With PBEsol, we obtain for rhombohedral ordered Mg0.5Zn0.5Sn0.5Ge0.5O3 (R3, #146) a cell volume per atom of 10.6 Å³/atom. In the lab, Si2CN4 (Aea2) shows a = 5.44, b = 13.58, c = 4.81 Å (powder, diffraction, on the paper's own axes). Calculations on Si2CN4 (Aea2) (+1.2% biaxial strain in the (001) plane) with PBE yield a lattice parameter a of 5.594 Å, a b of 14.17 Å, a c-axis lattice parameter of 4.865 Å, a theoretical density of 2.139 g/cm3, a mean nearest-neighbour distance of 1.508 Å and a d_min(C–first shell) of 1.216 Å. With PET-OMat-S (machine-learned potential), we obtain for 3R-CaSi2 (-1.2% biaxial strain in the (0001) plane) a strain energy E_s of 3.171 meV atom⁻¹ and a ⟨σ_∥⟩ (tension positive) of -1.932 GPa. With PBE, we obtain for β-Y2Si2O7 (C2/m) (-1.6% biaxial strain in the (100) plane) a m_e* of 0.53 m₀. Measurements on SnPbO3 (Fd-3m) find a band gap of 2.8 eV (powder, UV-vis diffuse reflectance). With PBE, we obtain for cubic perovskite SnPbO3 (Pm-3m, #221) a theoretical VBM–CBM gap of 1.48 eV. Calculations on Ag3Sb (Pmm2) with PET-OMAD-S (machine-learned potential) yield an energy relative to the Pmmn phase of 56.66 meV atom⁻¹. Calculations on tetragonal FeRbH4 (P4/mmm, #123) with LDA (remark: not the ground state; doubtful: it includes the strain energy of another functional's geometry) yield an E_form of -0.06 eV/atom. As measured, unstrained AlP (F-43m) has a smallest direct gap of 3.6 eV (298 K). With GW (G₀W₀@PBE), we obtain for zinc blende AlP (+1.6% uniaxial strain along [110]) a theoretical minimum vertical band gap of 4.000 eV. Calculations on WC-type NbN (P-6m2) with r2SCAN yield a density of states within about 0.2 eV of the Fermi energy of 0.085 states/eV per atom and a ΔE relative to the B1 phase of -229.9 meV atom⁻¹. Calculations on monoclinic WGeSiO6 (P2, #3) with PBE yield a cell volume per atom of 16.5 Å³/atom. With PBE, we obtain for orthorhombic WHfO5 (Pmn21, #31) (-1% biaxial strain in the (010) plane) a m_e* of 0.82 m₀. In experiments on unstrained TiBaO3 (perovskite, P4mm), the band gap is 3.3 eV (approximate). Calculations on orthorhombic TiBaO3 (+3% uniaxial strain along [100]) with GW (G₀W₀@PBE) yield a theoretical VBM–CBM gap of 3.70 eV.